formula	symmetry	case	observed	theory	remark	result
triclinic V2Al2Cs2O9	P-1	-	-	PBE+U	-	volume 19.4 Å³/atom
orthorhombic Sn8CuAu	C222	+4.5% shear, axes [100] and [001]	-	SCAN	-	density of states within about 0.2 eV of the Fermi level 0.415 states/eV per atom
trigonal ScGe2SbTe5	P3m1	+1% isotropic strain within the (0001) plane	-	LDA	-	volume 28.3 Å³/atom
trigonal B2AlAsSb2	P3m1	-	-	LDA	-	volume 19.4 Å³/atom
monoclinic GaAl2In2Y3N8	Cm	uniaxially strained by +1.2% along [100]	-	GGA-PBEsol	-	volume 12.0 Å³/atom
tetragonal PbZnLa6C2	P4/mmm	-	-	SevenNet-l3i5 (machine-learned potential)	-	volume 28.7 Å³/atom
cubic ZnAuNiPt	F-43m	-	-	GGA-PBEsol	-	formation energy -0.18 eV/atom
trigonal ordered Ge0.625Si0.375	P3m1	-	-	GGA-PBE	-	lattice constant a 3.986 Å; lattice constant c 13.09 Å; density 4.125 g/cm³; mean distance to the nearest neighbour 2.431 Å; shortest distance from Si to its first shell of neighbours 2.393 Å; longest distance from Si to its first shell of neighbours 2.439 Å
hexagonal NbMg14Ca	P-6m2	-	-	PET-OMAD-S (machine-learned potential)	-	volume 22.5 Å³/atom
trigonal ZrCdCSe	P3m1	uniaxially strained by +1% along [0001]	-	SevenNet-l3i5 (machine-learned potential)	without LO-TO splitting	highest zone-center phonon 652 cm-1
tetragonal ordered In0.2Ga0.8Sb	I-4m2	-	-	GGA-PBEsol	-	lattice constant a 4.383 Å; lattice constant c 30.93 Å; density 5.602 g/cm³; mean distance to the nearest neighbour 2.669 Å
tetragonal Pd3Pt2Fe2	I4/mmm	-	-	r²SCAN	-	computed band gap 0.00 eV
orthorhombic zirconium monosilicide	Cmmm	-	-	WC	-	lowest optical phonon at the zone centre (negative if imaginary) 109.2 cm⁻¹
rhombohedral AlFeBi2O6	R3	ε = +3% along [0001], all other strain components zero	-	LDA+U	-	magnetic moment 0.50 μB/atom
In2GaAlO6	P-6m2	+1.6% uniaxial strain along [0001], other dimensions held	-	LDA	-	electron effective mass 0.21 m_e
Ni2In-type SnMn2	-	uniaxially strained by +0.5% along [1-100]	unstrained SnMn2 (P63/mmc): volume 15.48 Å³/atom (diffraction)	GGA-PBE	-	volume 16.0 Å³/atom
orthorhombic ReMo2WS8	Pmm2	uniaxially strained by -1.5% along [001]	-	PBE+D3(BJ)	-	lattice constant a 3.147 Å; lattice constant b 12.09 Å; lattice constant c 5.374 Å; density 6.644 g/cm³; mean distance to the nearest neighbour 2.389 Å; shortest distance from S to its first shell of neighbours 2.366 Å
cubic PbZrSr2O6	Fm-3m	-	-	MACE-MPA-0 (machine-learned potential)	-	shear modulus (Hill average) 65.92 GPa; Young's modulus (Hill average) 170.7 GPa; elastic constant C11 259.1 GPa; elastic constant C12 78.17 GPa; elastic constant C44 53.24 GPa; Poisson's ratio (Hill average) 0.295
trigonal HfTiCrN3	P3m1	+1% isotropic strain within the (0001) plane	-	GGA-PBEsol	-	magnetic moment 0.33 μB/atom
monoclinic Ir4Mo2NbTaSi4	Pm	-2.4% isotropic strain within the (001) plane	-	GGA-PBE	-	density of states within about 0.4 eV of the Fermi level 0.512 states/eV per atom; spin polarisation near the Fermi level 3.46 %; largest spin moment on one atom 0.254 μB
6H-SiC	P63mc	-0.5% uniaxial strain along [11-20]	unstrained SiC (6H, P63mc): electron mass 0.61 m_e	GGA-PBE	doubtful: the k-points may have missed a band edge, or a crossing of bands	electron effective mass 0.50 m_e
hexagonal-diamond germanium	P63/mmc	-	Ge (Fd-3m): shear modulus 55.3 GPa, Young's modulus 130 GPa	PET-MAD-S 1.6 (machine-learned potential)	-	shear modulus (Hill average) 38.02 GPa; Young's modulus (Hill average) 94.06 GPa; elastic constant C11 114.7 GPa; elastic constant C12 38.54 GPa; elastic constant C13 22.81 GPa; elastic constant C33 139.2 GPa
monoclinic TiZr2HfSi4	Pm	+3% isotropic strain within the (001) plane	-	r²SCAN	-	density of states within about 0.2 eV of the Fermi level 0.260 states/eV per atom
rhombohedral Hg2PBr	R3m	-	-	PBE+D3(BJ)	-	formation energy -0.11 eV/atom